Compound  Symmetry  Case  Method  Remark  Result  measured
Mo2Ge3  C2/m  -  hybrid DFT (HSE06)  -  electronic density of states near the Fermi level (within about 0.2 eV) 0.340 states/eV per atom  -
KTlI2  R-3m  -  HSE06+SOC  -  calculated largest Eg near the Fermi energy 3.558 eV; calculated E_LUMO − E_HOMO 3.558 eV  -
ordered CaSe0.8Te0.2  I4/m  -  PET-MAD-S 1.6 (machine-learned potential)  -  atomic volume 27 A^3/atom  -
HfZr2S2Te3Se  Cm  -  r²SCAN+D3(BJ)  -  formation energy per atom -1.4 eV per atom  -
NbTi2Mo2S10  Cm  neutral S vacancy (site 4 of 10), 30-atom cell, from the pure elements  r²SCAN+D3(BJ)  -  defect formation energy 2.4 eV  -
In4HgSeTe2  P2/m  Ga atom occupying a Hg lattice site (Ga_Hg), 1 out of 4  DFT (r2SCAN)  -  unit-cell edge length a 7.261 angstrom; unit cell dimension b 4.348 angstrom; unit-cell parameter c 7.556 angstrom; average bond length at the dopant site (6 nearest neighbors) 2.844 angstrom; ΔV_atom/V_atom -1.006 %  -
Nb7Ru  I4/mmm  neutral vacancy on the Nb sublattice (V_Nb) (site 1 of 3), 32-atom host supercell, Nb-rich regime  DFT-PBEsol  -  defect formation energy 2.6 eV  -
ScRh2Pt2In3  Cm  -  HSEsol  doubtful: the cells may differ in a second way, such as a distortion that only some of them made, so their differences needn't come from the stated change  electronic density of states near the Fermi level (within about 0.4 eV) 0.277 states/eV per atom  -
Rh3Ga  Pm-3m  -  AM05  -  electronic density of states near the Fermi level (within about 0.2 eV) 1.169 states/eV per atom; average electron speed at the Fermi level 2.898 10⁵ m/s  -
(100)-oriented Ti3Ru4Al surface  I4/mmm  6.4-Å-thick slab  DFT (r2SCAN)  -  electronic density of states near the Fermi level (within about 0.2 eV) 0.720 states/eV per atom  -
Pt2Co4NiIr3Al10  Cm  -  MACE-MPA-0 (machine-learned potential)  doubtful: the cell and its end members may not have kept one structure  PtCo2Ni2Al5–PtCo2Ir2Al5 mixing energy (R3m endmembers as reference) 5.407 meV atom⁻¹  -
LiLa2FeO6  R-3  S atom occupying a Fe lattice site (S_Fe), 1 out of 4  DFT (r2SCAN)  not the ground state  net μ_spin per cell 8 Bohr magnetons; largest atomic spin magnetic moment 2.211 Bohr magnetons  -
(11-20)-oriented BaSrCuGe surface  R3m  10.8-Å-thick slab  r²SCAN+rVV10  -  work function 2.7 eV  -
layered LiRhO2  -  -  N12-SX  -  calculated direct band gap 3.602 eV  -
ordered Hf0.5Ti0.5NiSi  R3m  neutral vacancy on the Ni sublattice (V_Ni) (next to 3 Hf, 4 Si and 1 Ti), supercell of 24 atoms  HISS  -  calculated largest Eg near the Fermi energy 0.314 eV; calculated E_LUMO − E_HOMO 0.314 eV  -
Ag2ZnIn  I4/mmm  Au atom occupying an Ag lattice site (Au_Ag), 1 out of 16  r²SCAN+D4+SOC  -  electronic density of states near the Fermi level (within about 0.4 eV) 0.276 states/eV per atom  -
β-TaNO  P2_1/c  -  GW (G0W0 from r²SCAN)  -  calculated largest Eg near the Fermi energy 2.860 eV; calculated E_LUMO − E_HOMO 2.860 eV  band gap = 2.5 eV
La4NP2Sb  Cmcm  -  MACE-MPA-0 (machine-learned potential)  -  Debye temperature derived from elastic moduli 264.1 K  -
1T-HfSe2  P-3m1  -  LDA+SOC  doubtful: the gap is so narrow that the bands may be crossed or inverted  calculated direct band gap 1.008 eV  smallest direct gap = 2.02 eV (1T, reflectivity)
Te2P2S  C2/m  -  rVV10  -  atomic volume 24 A^3/atom  -
r-BN  -  neutral interstitial He atom (He_i), 50-atom host supercell, B-rich regime  DFT (LDA)  doubtful: it includes the strain energy of another functional's geometry  defect formation energy 0.9 eV  -
AgNCO  R-3  B substituting for N, 1 in 12  DFT-PBEsol  doubtful: the cell isn't fully relaxed  substitution energy 0.5 eV  -
awaruite (Ni3Fe)  -  Nb atom occupying a Ni lattice site (Nb_Ni), 1 out of 24  DFT-PBEsol  -  electronic density of states near the Fermi level (within about 0.4 eV) 0.914 states/eV per atom; spin polarization around the Fermi energy -54.36 %; net μ_spin per cell 34.92 Bohr magnetons; largest atomic spin magnetic moment 2.853 Bohr magnetons  -
Ga6As5Sb  Pmm2  neutral vacancy on the As sublattice (V_As) (site 2 of 3), 24-atom supercell, referenced to the pure elements  DFT-PBEsol  -  defect formation energy 2.9 eV  -
Mg4RhNi  P4/mmm  -  DFT-PBEsol  -  calculated band gap 0.0 eV  -
K2MgCl2I2  I4/mmm  neutral interstitial H atom (H_i), supercell of 35 atoms  HISS  -  calculated largest Eg near the Fermi energy 3.971 eV; calculated E_LUMO − E_HOMO 3.971 eV; net μ_spin per cell 1 Bohr magnetons; largest atomic spin magnetic moment 0.797 Bohr magnetons  -
CuAl3  P-3m1  In atom occupying an Al lattice site (In_Al) (site 5 of 7), 8.33% In doping  DFT-PBEsol  -  electronic density of states near the Fermi level (within about 0.4 eV) 0.364 states/eV per atom  -
Pb6SSe5  C2/m  -  MACE-MPA-0 (machine-learned potential)  -  Debye temperature derived from elastic moduli 180.4 K  -
SrY2O4  Cmcm  -  r²SCAN+D3(BJ)  -  formation energy per atom -3.7 eV per atom  -
pyrophyllite dehydroxylate (Al2Si4O11)  -  nanosheet, 2 layers thick  vdW-DF-C09  -  VBM depth below vacuum 6.9 eV  -
ZrCl  -  neutral antisite Cl on the Zr sublattice (Cl_Zr) in a sheet, 36-atom host supercell, Zr-rich regime  r²SCAN+SOC  doubtful: it includes the strain energy of another functional's geometry  defect formation energy 3.1 eV  -
Sn3Se4  R-3m  -  vdW-DF-cx  doubtful: it includes the strain energy of another functional's geometry  formation energy per atom -0.4 eV per atom  -